When trigonal Se (space group P3221) is calculated with HSE06+D3, the ε_∞ is 10.3. When it is measured, the electronic permittivity is 11.6 (gray (trigonal), along c, high frequency). When CaV₂O₆ (space group C2/m, monoclinic) is calculated with DFT-LDA, the ε_∞ is 4.24. We ran HSE on rock-salt PbS and found that its ε_∞ is 13.1. Measurements on it find an electronic permittivity of 17 (infrared refractive index). We ran r²SCAN on rock-salt LiBr (structure relaxed with r2SCAN+D4) and found that its ε_∞ is 3.24. When it is measured, the electronic permittivity is 3.22 (low temperature). When 2H-MoSe₂ (space group P6₃/mmc, hexagonal) is calculated with DFT-LDA, the ε_∞ is 14.1. In experiments on it, the electronic permittivity is 17.1 (2H, in the basal plane, infrared reflectivity). When natisite-type Li₂TiGeO₅ is calculated with PBE+D3, the ε_∞ is 3.75. We ran r²SCAN on phenakite-type Li₂MoO₄ (r2SCAN+rVV10 optimized structure) and found that its ε_∞ is 2.81. We ran HSE on B1 RbF (using the r²SCAN-relaxed structure) (remark: on the structure from r²SCAN) and found that its ε_∞ is 1.99. As measured, RbF (Fm-3m) has an electronic permittivity of 1.96 (square of refractive index). We ran HSE06+D3 on spinel Na₂MoO₄ and found that its ε_∞ is 2.75. We ran revPBE on double perovskite La₂MgTiO₆ and found that its ε_∞ is 5.15. We ran GGA-PBE on orthorhombic perovskite TbFeO₃ and found that its ε_∞ is 11.4. When it is measured, the electronic permittivity is 4.82 (orthorhombic perovskite, single crystal, along a, 300 K, infrared reflectivity fit). We ran r²SCAN on ScF₃ (space group Pm3̄m, cubic) (r2SCAN+rVV10 optimized structure) and found that its ε_∞ is 2.12. When CoCr₂O₄ spinel is calculated with HSEsol, the ε_∞ is 4.84. We ran revPBE+D3 on Sr2InNbO6 (space group P21/c) and found that its ε_∞ is 4.69. When CaFeSi2O6 (space group C2/c) is calculated with revPBE, the ε_∞ is 3.82. When Sr3Cr2O8 (space group R-3m) is calculated with PBEsol+U (remark: on the crystal relaxed again in that, with a U of 2.8 eV on Cr), the ε_∞ is 5.52. When Cs₂W₃O₉(TeO₃) (space group P6₃, hexagonal) is calculated with r2SCANh, the ε_∞ is 3.89. We ran r2SCAN0 on double perovskite Ca₂AlNbO₆ and found that its ε_∞ is 3.82. When BaNiF₄ (space group Cmc2₁, orthorhombic) is calculated with revPBE+D3, the ε_∞ is 2.93. We ran PBE0 on ZnCr₂O₄ (space group Fd3̄m, cubic) and found that its ε_∞ is 4.34. When SmAlO3 (space group Pnma) is calculated with r2SCANh, the ε_∞ is 3.95. We ran BLYP on Bi2ZnB2O7 (space group Pba2) and found that its ε_∞ is 4.50. When hexagonal ZnS is calculated with GGA-PBE, the ε_∞ is 5.87. Experiment gives ZnS (zincblende, F-43m) an electronic permittivity of 5.14. We ran revPBE+D3 on lime (CaO) and found that its ε_∞ is 3.77. Measurements on CaO (Fm-3m) find an electronic permittivity of 3.28 (square of refractive index).